DFT results

[MACE-MPA-0+D3(BJ) (machine-learned potential)] InAl2BN4 (Amm2, #38): mean atomic volume = 13.9 Å3/atom
[DFT (LDA)] ScInO3 (P63/mmc, #194), at 1.5 gigapascals: calculated direct band gap = 2.369 eV
[DFT-PBEsol] InGaO3 (Cm, #8), +3% strain applied along the [010] axis: harmonic mean of the directional hole effective masses = 2.012 m_e, elastic strain energy = 6.527 meV per atom, σ (uniaxial, tension positive) = 5.905 GPa
[PBE+U] Ca3InMnO6 (C2/c, #15): formation energy = -2.68 eV atom⁻¹
[HSE06@PBE] ordered W0.25Mo0.75S2 (Pmm2, #25): calculated direct band gap = 1.959 eV
[DFT (LDA)] Cu3Sn (P63/mmc, #194), uniaxial strain ∥ [1-100]: +3%, transverse dimensions constant: density of states within about 0.2 eV of the Fermi energy = 0.286 states/eV per atom
[SevenNet-0 (machine-learned potential)] ordered Fe2Sb0.5P0.5 (P4mm, #99): formation energy = -0.18 eV atom⁻¹
[DFT-PBEsol] MoS3 (Pm-3m, #221): formation energy = -0.04 eV atom⁻¹ [measured: MoS3 (phase not stated): formation enthalpy -61.2 kcal/mol (298 K)]
[DFT-PBEsol] zinc-blende BP: mean atomic volume = 11.5 Å3/atom [measured: volume 11.77 Å³/atom (diffraction)]
[DFT-HSE06] β-Si3N4, (0001) in-plane biaxial strain of +1.6%: calculated E_gap = 5.81 eV [measured: unstrained Si3N4 (amorphous): band gap 5.0 eV (298 K)]
[PET-MAD-S 1.6 (machine-learned potential)] ordered Li0.8Na0.2F (R-3m, #166): lowest zone-centre optic mode frequency (negative when imaginary) = 99.92 cm-1
[DFT-PBE] wurtzite AlN (P63mc, #186) (remark: without LO-TO splitting): top zone-centre optical mode = 708 cm-1 [measured: AlN (F-43m): highest zone-centre phonon 646 cm⁻¹ (film, infrared spectroscopic ellipsometry)]
[PBE+U] GdIrC4 (Pbam, #55): mean atomic volume = 13.7 Å3/atom
[GFN1-xTB (tight binding)] WSSe (P3m1): mean atomic volume = 17.8 Å3/atom
[DFT-PBEsol] Nb4VN5 (I4/mmm, #139): magnetization M = 0.13 Bohr magnetons per atom
[SevenNet-l3i5 (machine-learned potential)] LiNbCl6 (R-3, #148): elastic stiffness constant C44 = 7.42 GPa, VRH Poisson's ratio = 0.200, longitudinal sound velocity vl (polycrystalline) = 2.778 km/s, transverse elastic wave velocity in the polycrystal = 1.701 km/s, Debye temperature from elastic constants = 188.8 K